Simulation summary

Formula  Symmetry  System  Method  Remark  Computed bandgap [eV]  observed
W4S3Se5  P3m1  +2.4% biaxial strain in the (0001) plane  r²SCAN+D3(BJ)  doubtful: the gap is so narrow that the bands may be crossed or inverted  0.14  -
Ag2HgSiOTe3  #8  -  DFT-HSE06  -  1.07  -
Ir3Cu  #47  -  rMS-RPBEl  -  0.00  -
boron nitride (BN)  #187  -4.5% [1-100] uniaxial strain  DFT-r2SCAN  -  4.89  unstrained BN (P-6m2): optical gap 6.04 eV (deep-UV cryogenic micro-photoluminescence of the exciton)
Mg2Sc2Cd3Zn  P-4m2  -  HSE12s  -  0.00  -
Ga3AlPAs3  #160  2 GPa  B3PW91  -  2.31  -
YZrCu2Sn2  #187  -  DFT-HSE06  -  0.00  -
SrCdCu4O6  Pmm2  +3.6% biaxial strain in the (001) plane  r²SCAN+D3(BJ)  -  0.00  -